With r²SCAN, we obtain for HoRu2Ge2 (space group I4/mmm) a density of states within about 0.2 eV of the Fermi level of 1.290 states/eV per atom, a spin polarisation near the Fermi level of -62.45 % and a largest spin moment on one atom of 3.635 μB. Measurements on it find an ordered moment of 6.6 μB (for Ho).
With r2SCAN+rVV10, we obtain for ReMoTe4 (space group Cm) a density of states within about 0.2 eV of the Fermi level of 0.387 states/eV per atom.
Calculations on a sheet of NdLaCl4 with PBEsol yield a density of states within about 0.2 eV of the Fermi level of 0.950 states/eV per atom, a spin polarisation near the Fermi level of 77.94 % and a largest spin moment on one atom of 3.415 μB.
Calculations on hcp Zn (space group P63/mmc) (at 15 GPa) with SCAN yield a density of states within about 0.2 eV of the Fermi level of 0.163 states/eV per atom and a mean Fermi velocity of 12.37 10⁵ m/s.
With LDA, we obtain for ordered K0.5Na0.5TaS3 (space group P4/mmm) (remark: doubtful) a density of states within about 0.2 eV of the Fermi level of 0.312 states/eV per atom.
With revTPSS, we obtain for Fe2CoGa (space group P4/mmm) a density of states within about 0.2 eV of the Fermi level of 0.657 states/eV per atom, a mean Fermi velocity of 2.529 10⁵ m/s, a spin polarisation near the Fermi level of -71.03 % and a largest spin moment on one atom of 2.484 μB.
With WC, we obtain for Cu6GaSn (space group Pmm2) (remark: doubtful: the k-mesh, or the interpolation on it, may be too coarse) a density of states within about 0.2 eV of the Fermi level of 0.282 states/eV per atom.
Calculations on isoferroplatinum (FePt3) with PBE (remark: not the ground state) yield a density of states within about 0.2 eV of the Fermi level of 1.107 states/eV per atom, a mean Fermi velocity of 3.171 10⁵ m/s, a spin polarisation near the Fermi level of -36.29 % and a largest spin moment on one atom of 3.259 μB. Measurements on FePt3 (Pm-3m) find an ordered moment of 3.3 μB (for Fe, in the phase with alternating ferromagnetic (110) sheets, on a bulk sample).
Calculations on W3Ta2N5 (space group Cm) with revTPSS yield a density of states within about 0.2 eV of the Fermi level of 0.424 states/eV per atom.
Calculations on WCrCN (space group P3m1) with r²SCAN yield a density of states within about 0.2 eV of the Fermi level of 0.514 states/eV per atom and a mean Fermi velocity of 3.531 10⁵ m/s.
Calculations on delta-Ga3Ni5 (-1% uniaxial strain along [001]) with r²SCAN yield a density of states within about 0.2 eV of the Fermi level of 0.439 states/eV per atom, an energy relative to the unstrained cell of 0.435 meV/atom and a uniaxial stress, positive in tension of -1.501 GPa.
With PBEsol, we obtain for Al2Cu3Ni3 (space group R-3m) a density of states within about 0.2 eV of the Fermi level of 0.518 states/eV per atom.